Calculated properties

r2SCAN meta-GGA gives Mg2SiO4 in Pmma an ion-clamped dielectric constant (r²SCAN) of 2.86.
r2SCAN meta-GGA predicts that β-Sn has a crystal density of 7.15 g/cm3, a cohesive energy per atom of 3.13 eV/atom and a D(EF) of 0.437 per eV per atom. Experimentally, it has a density of 7.28 g/cm³ (white (β), 298 K) and a cohesive energy of 3.14 eV per atom (tetragonal).
HSE06 hybrid DFT predicts that KFePO4 in I-4 has a calculated smallest direct band-gap energy Eg,dir of 4.01 eV.
r2SCAN meta-GGA gives NiBe in Pm-3m (remark: the magnetic order is undecided) a net magnetic moment μ of 0.0 μ_B/atom.
DFT (PBE) gives Na6BiSb in P-6m2 a crystal density of 3.17 g/cm3, a ΔE vs. competing phases of 1 meV atom⁻¹, a cohesive energy per atom of 1.88 eV/atom and a D(EF) of 0.004 per eV per atom.
r2SCAN meta-GGA gives Cu4TiS4 in I-42m an ion-clamped dielectric constant (r²SCAN) of 9.27.
r2SCAN meta-GGA predicts that the (111) surface of YPd2Sn in Fm-3m has an E_surf of 1.2 J/m².
r2SCAN meta-GGA predicts that Na4Ag2S3 in C2 has a ΔEf of -0.9 eV/atom.
r²SCAN+rVV10 predicts that ordered Na0.5Li0.5TlSe2 in I-4 has a net magnetic moment μ of 0.0 μ_B/atom.
DFT (PBE) predicts that Ti5W4Os3Cu6 in P4mm has a net magnetic moment μ of 0.0 μ_B/atom.
r2SCAN meta-GGA gives double perovskite La2MnTiO6 a largest site-resolved magnetic moment of 4.09 μB, a saturation magnetisation μ_0M_s of 0.00 T and an energy of the lowest non-ferromagnetic order relative to the ferromagnetic state of -9 meV per magnetic atom.
HSE06 hybrid DFT gives K2HgGeSe4 in I-42m a calculated smallest direct band-gap energy Eg,dir of 2.51 eV.
r²SCAN+rVV10 predicts that CsNiI3 in P63/mmc has a ΔEf of -0.9 eV/atom.
HSE06 hybrid DFT predicts that TlCl in P63/mmc has a calculated smallest direct band-gap energy Eg,dir of 2.82 eV. In the lab, TlCl (Pm-3m) shows a smallest direct gap of 3.42 eV.
DFT (PBE) predicts that Ca5Ga3 in I4/mcm has a ΔEf of -0.4 eV/atom.
r2SCAN meta-GGA gives AgAl3Te5 in C2221 a calculated E_gap of 1.2 eV.
HSEsol gives CsAuTe in Pmma a volume per atom of 39 Å3/atom. In the lab, it shows a volume of 39.55 Å³/atom (diffraction).
r²SCAN+rVV10 gives ZrOSe in R-3m a crystal density of 5.73 g/cm3 and a cohesive energy per atom of 6.47 eV/atom.
r²SCAN+U+rVV10 predicts that FeMoO4Br in P4/nmm has a crystal density of 3.98 g/cm3 and a ΔE vs. competing phases of 20 meV atom⁻¹.
r²SCAN+rVV10 predicts that Ca3CrSbO3 in P63/m has a ΔEf of -2.3 eV/atom.
HSE06 hybrid DFT predicts that Cs3Sb7 in P21/m has a calculated E_gap of 1.2 eV.
r2SCAN meta-GGA gives PbMo6Se8 in R-3 a net magnetic moment μ of 0.0 μ_B/atom.
r²SCAN+U gives Ba2CoMnO6 in C2/m a crystal density of 6.27 g/cm3 and a ΔE vs. competing phases of 41 meV atom⁻¹.
r2SCAN meta-GGA gives YSc2NbN4 in I4/mmm a volume per atom of 12 Å3/atom.
r2SCAN meta-GGA gives NaScF4 in P1 a ΔEf of -3.8 eV/atom.
PBEsol+DMFT at 600 K predicts that ilmenite-type MnGeO3 in R-3 (double counting: following, kelvin: 600) has a proportion of states on the magnetic ions at the poorer edge of the DMFT band gap, defined as 0 if the gap is absent or set by a broad band of 0.0 %.
DFT (PBE) predicts that monoclinic Na3CrF6 has a crystal density of 3.02 g/cm3, a ΔE vs. competing phases of -38 meV atom⁻¹ and a cohesive energy per atom of 4.21 eV/atom.
r²SCAN+rVV10 predicts that bismuthinite (Bi2S3) in Pnma has an energy release (−ΔE) on reactive uptake of O2 of 3.94 eV per molecule and an O2 uptake by weight in the first reaction step of 28.0 %.
r²SCAN+rVV10 predicts that Gd2NBr2 in P3m1 has a net magnetic moment μ of 3.0 μ_B/atom.
r2SCAN meta-GGA gives Cs2HgTa2O7 in Imm2 a crystal density of 7.98 g/cm3, a ΔE vs. competing phases of 122 meV atom⁻¹ and a cohesive energy per atom of 5.46 eV/atom.
HSE06 hybrid DFT predicts that Cs2Te5 in Cmcm has a calculated E_gap of 1.0 eV.
r2SCAN meta-GGA predicts that Au2TlP2 in Cmcm has a net magnetic moment μ of 0.0 μ_B/atom.